Simulation summary

Formula & Space group & System & observed & Theory & Remark & Maximum zone-center phonon frequency (no LO-TO splitting) [cm⁻¹] \\
\hline
dicesium pentafluoroaluminate & P4/mmm, #123 & - & - & HSE & without LO-TO splitting & 622 \\
In$_5$AlAs$_3$P$_3$ & P3m1, #156 & - & - & r²SCAN & without LO-TO splitting & 382 \\
Cu$_2$CdSiS$_2$Te$_2$ & C2, #5 & uniaxially strained by +1% along [001] & - & HSE & without LO-TO splitting & 484 \\
RbLi2F3 & I4/mmm & - & - & GGA-PBEsol & without LO-TO splitting & 461 \\
La2ZrTaGe2 & Immm & - & - & r²SCAN & without LO-TO splitting & 207 \\
Ca$_3$SeTe$_2$ & Immm, #71 & - & - & GGA-PBEsol & without LO-TO splitting & 197 \\
LiBaZnF$_6$ & P312, #149 & - & - & HSE & without LO-TO splitting & 441 \\
TiPd7 & Fm-3m & +1.5% biaxial strain in the (001) plane & - & r²SCAN & without LO-TO splitting & 230 \\
sodium ozonide & P2$_1$, #4 & uniaxially strained by -0.5% along [001] & - & r²SCAN & doubtful: the differences between the cells may be largely numerical noise or rounding; without LO-TO splitting & 1083 \\
CoAuCu & P3m1 & +2% biaxial strain in the (11-20) plane & - & MACE-MPA-0 (machine-learned potential) & without LO-TO splitting & 206 \\
RbAlIn2I6 & R3 & - & - & GGA-PBEsol & without LO-TO splitting & 223 \\
CsK$_2$ScP$_2$O$_8$ & P-3m1, #164 & - & - & HSE & without LO-TO splitting & 1172 \\
MgHg$_4$STe$_4$ & I-4m2, #119 & external pressure of 1.5 GPa & - & PET-OMat-S (machine-learned potential) & without LO-TO splitting & 270 \\
TiV2Sb & P42/mmc & - & - & SevenNet-0 (machine-learned potential) & without LO-TO splitting & 306 \\
CuAgB$_2$S$_4$ & I-4, #82 & +1.2% biaxial strain parallel to (100) & - & HSE & without LO-TO splitting & 670 \\
PtPd$_2$ & P-3m1, #164 & biaxially strained by +3% in the (0001) plane, cell otherwise fixed & - & EAM (force field) & without LO-TO splitting & 167 \\
gadolinium oxysulphide & P-3m1, #164 & lattice parameters set to Er$_2$O$_2$S values & - & r²SCAN & without LO-TO splitting & 469 \\
Ga$_3$AsSb$_2$ & P3m1, #156 & - & - & PET-OMAD-S (machine-learned potential) & without LO-TO splitting & 243 \\
CsRbK2CdAs2 & R3m & - & - & r²SCAN & without LO-TO splitting & 258 \\
NiB & Cmcm & +2.25% shear strain between [100] and [010] & - & HSE & without LO-TO splitting & 797 \\
GeBi$_2$Te$_4$ & R-3m, #166 & uniaxially strained by -1% along [0001] & unstrained GeBi2Te4 (R-3m): highest zone-centre phonon 152 cm⁻¹ (single crystal, 300 K, Raman scattering) & GFN1-xTB (tight binding) & without LO-TO splitting & 179 \\
hcp indium metal & P6$_3$/mmc, #194 & - & - & r²SCAN & without LO-TO splitting & 119 \\
Sc$_2$ZnC & P6$_3$/mmc, #194 & - & - & GGA-PBEsol & without LO-TO splitting & 495 \\
Sc$_2$InN$_3$ & P2/m, #10 & - & - & r²SCAN & without LO-TO splitting & 638 \\
NbIrAgPt & Pmmm, #47 & - & - & GGA-PBEsol & without LO-TO splitting & 203 \\
Al5PAs2Sb2 & R3m & - & - & GGA-PBEsol & without LO-TO splitting & 420 \\
Cs2AgCl7 & I4/mmm & +0.8% uniaxial strain along [001] & - & r²SCAN & without LO-TO splitting & 352 \\
zirconium disilicide & Cmcm, #63 & - & - & HSE & without LO-TO splitting & 453 \\
L11 PtAg & R-3m & - & - & r²SCAN & without LO-TO splitting & 183 \\
TiPtNiAl & F-43m, #216 & - & - & PET-OMat-S (machine-learned potential) & without LO-TO splitting & 287 \\
Zn$_2$InGa$_3$O$_8$ & R-3m, #166 & - & - & GGA-PBEsol & without LO-TO splitting & 650 \\
6H-carborundum & - & -0.5% biaxial strain parallel to (10-10) & unstrained SiC (3-layer polytype, F-43m): highest zone-centre phonon 795 cm⁻¹ (Raman) & r²SCAN & without LO-TO splitting & 966 \\